Calculated properties

Calculations on In2AsPS6 in Pmmm with PBEsol yield an average volume per atom of 23.2 Å3/atom.
Calculations on CrZr6Sb2 in P-62m (uniaxial [1-100] strain of -1.5%) with HISS yield an average volume per atom of 21.2 Å3/atom.
Calculations on AuTa4C2As in P-6m2 with PBEsol yield an average volume per atom of 14.3 Å3/atom.
With LDA, we obtain for B2 lead monotelluride (P = 1.5 GPa) an average volume per atom of 28.0 Å3/atom. In the lab, PbTe (Fm-3m) at ambient pressure shows a volume of 33.61 Å³/atom (298 K, diffraction).
With PBEsol, we obtain for Ni5Co4Ru in P3m1 an average volume per atom of 10.8 Å3/atom.
Calculations on YMg2SbO6 in R3 with r2SCAN yield an average volume per atom of 11.6 Å3/atom.
Calculations on Cu2SiSe3 in Cc with r2SCAN yield an average volume per atom of 20.7 Å3/atom.
With PBEsol, we obtain for HfAg2Ba2Se4S in Cm an average volume per atom of 25.1 Å3/atom.
With r2SCAN, we obtain for Cu2PtMn in I4/mmm (FM configuration) an average volume per atom of 13.3 Å3/atom.
Calculations on NbMoW4CN5 in Pm with HSE06 yield an average volume per atom of 10.2 Å3/atom.
Calculations on Cd3PbSeTe3 in Pmm2 ((001) biaxial strain, ε = +1%) with r2SCAN yield an average volume per atom of 36.6 Å3/atom.
With SevenNet-l3i5 (machine-learned potential), we obtain for In3Cu12Fe in P4/mmm an average volume per atom of 13.8 Å3/atom.
Calculations on Sc2In2Al3N7 in Cm (-0.8% uniaxial strain along [010]) with CHGNet 0.3.0+D3(BJ) (machine-learned potential) yield an average volume per atom of 10.5 Å3/atom.
Calculations on TaHfCr2C2N2 in C2/m with SevenNet-0 (machine-learned potential) yield an average volume per atom of 10.1 Å3/atom.
Calculations on GeSiC in I-4m2 ((001) biaxial strain, ε = -1.5%) with r2SCAN yield an average volume per atom of 13.8 Å3/atom.
Calculations on Rb3SbTe4 in I-43m with HSE06 yield an average volume per atom of 44.5 Å3/atom.
With PBEsol, we obtain for AlLu3O6 in Cmc2_1 an average volume per atom of 12.2 Å3/atom.
With rigid-ion Morse (force field), we obtain for Al2Si2O7 in Fd-3m an average volume per atom of 8.6 Å3/atom.
With r²SCAN+rVV10, we obtain for Cd2SeTe in Pmmn an average volume per atom of 25.4 Å3/atom.
With PBEsol, we obtain for In3Pd2Ni in P3m1 an average volume per atom of 17.9 Å3/atom.
Calculations on Nb5Sb in Cmmm with r2SCAN yield an average volume per atom of 18.5 Å3/atom.
With HSE06+D3, we obtain for ZrP2O6F2 in P-3m1 an average volume per atom of 14.0 Å3/atom.
With PBEsol, we obtain for Ga4AlSb3As2 in R3m an average volume per atom of 26.4 Å3/atom.
With BEEF-vdW, we obtain for Mo2Hf3Se9Te in P3m1 (P = 1 GPa) an average volume per atom of 24.1 Å3/atom.